Computed values

With PBE+D3(BJ), we obtain for a 2D slab of HfTaSe₄ (C2/m) (layer count 2) an energy of cleavage of 0.55 J/m².
With PBEsol, we obtain for TiNbCu₂ (P2/m) an atomic volume of 14.1 Å³ per atom.
Calculations on the (010) surface of YSc2N3 (Immm) (4.6 Å film) with LDA yield an electron affinity χ of 2.77 eV.
With PBEsol, we obtain for GeC₇ (P-43m) a calculated max. energy gap near E_F of 2.333 eV and a calculated electronic gap between occupied and empty levels of 2.333 eV.
Calculations on a B dopant on a C site (B(C)) (site 1 of 2) in Si₄C₃Ge (Amm2) (doped with 16.7% boron) with RPBE yield a D(E) averaged from about 0.4 eV below to about 0.4 eV above E_F of 0.100 states/eV per atom.
With PET-OMat-S (machine-learned potential), we obtain for Al substituting for Si in 3C-SiC (F-43m) (1 in 16) a ΔE_sub of 1.41 eV.
Calculations on a neutral N vacancy (site 1 of 8) in SnGeSi4N8 (Pm) (28-atom cell) with PBE yield a mean radial shift ⟨Δr⟩ of the defect's first neighbours (negative if inward) of -0.105 Å and a displacement d_max of the most displaced host atom of 0.605 Å.
With PBE, we obtain for a Li dopant on a Cu site (Li(Cu)) in W₂CuAl₅ (Cmmm) (+1.6% biaxial strain in the (110) plane, 1/4 doping) a ΔE_sub of 0.21 eV.
With PBE+D3(BJ), we obtain for NbWS₃Te (Pmm2) an E_f of -0.86 eV per atom.
With PBE+D3(BJ), we obtain for a 2D slab of ScSbSeTe₂ (Cm) (1L) an ionization potential of 4.74 eV.
Calculations on AgCoAlO₃ (Imm2) with r2SCAN (remark: not the ground state) yield a net magnetization of 0.50 μB/atom.
With PBE, we obtain for the (11-20) surface of pilsenite (Bi4Te3) (R-3m) (8.9 Å film) an electron affinity χ of 4.00 eV.
Calculations on a sheet of SiTe2 (P-3m1) (5 layers) with PBE+D3(BJ) yield an average nearest-neighbor distance ⟨d_NN⟩ of 2.713 Å, a thickness t measured between outermost atomic centres of 29.29 Å and an average spacing between adjacent layers of 6.505 Å.
As measured, Cd0.5Zn0.5S0.5Se0.5 (wurtzite, P63mc) has a band gap of 2.45 eV (film, 300 K, optical transmission). With LDA, we obtain for the CdZnSSe (0 1 0) surface (Pmc2₁) (7.0 Å slab) a calculated minimum direct band gap of 1.854 eV.
Calculations on Cs₂BrCl (Fm-3m) with WC yield a m_e* of 0.32 m_0.
Calculations on a Bi dopant on a Sn site (Bi(Sn)) in Mn₂ZrSnO₆ (R3) (1 out of 4) with PBEsol yield a lattice parameter a of 5.367 Å, a c-axis length of 14.30 Å, an average nearest-neighbor distance at the 6-coordinate dopant site of 2.320 Å and a relative change in volume per atom of 0.832 %.
Calculations on ZrGe2Si3N8 (R-3m) with PET-OMat-S (machine-learned potential) yield an E_f of -0.61 eV per atom.
Calculations on a neutral S vacancy (V(S)) (site 1 of 2) in Hf₂SSeTe₂ (Cm) (24 atoms per supercell, pure elements as reference) with PET-MAD-S 1.6 (machine-learned potential) (remark: doubtful: it includes the strain energy of another functional's geometry) yield an energy of formation of 4.56 eV.
Calculations on a Mo dopant on a Zr site (Mo(Zr)) in HfZrN₂ (R-3m) (1 out of 7) with r2SCAN yield a lattice parameter a of 3.201 Å, a c-axis length of 15.79 Å, an average nearest-neighbor distance at the 6-coordinate dopant site of 2.332 Å and a relative change in volume per atom of -1.029 %.
Calculations on WMoS₃Se (Cm) with LDA (remark: doubtful) yield a m_e* of 0.66 m_0.
With r2SCAN, we obtain for the Co₄HfZrSi₄ (0 1 0) surface (C2/m) (5.5 Å slab) a surface energy of 2.80 J/m².
When Sc2Ni2Sn (P4/mbm) is measured, a = 7.093, c = 3.38 Å (diffraction). With PBEsol, we obtain for Sc₂Ni₂Sn (P4/mbm) a lattice parameter a of 7.008 Å, a c-axis length of 3.356 Å, a ρ of 6.570 g/cc, an average nearest-neighbor distance ⟨d_NN⟩ of 2.592 Å and a closest atom–atom distance of 2.450 Å.
With rev-vdW-DF2, we obtain for a (001)-cut slab of AuSn₄ (around 10 angstroms thick, outermost tin swapped out for gallium) a work function φ of 4.19 eV.
Calculations on MnFeNi (P3m1) with PBEsol yield a single-crystal elastic constant C13 of 129.2 GPa, a single-crystal elastic constant C33 of 558.9 GPa, a single-crystal elastic constant C44 of 118.7 GPa, a polycrystalline Poisson's ratio ν (Hill average) of 0.279, a polycrystalline P-wave velocity of 7.194 km s⁻¹ and a polycrystalline transverse sound velocity of 3.985 km s⁻¹.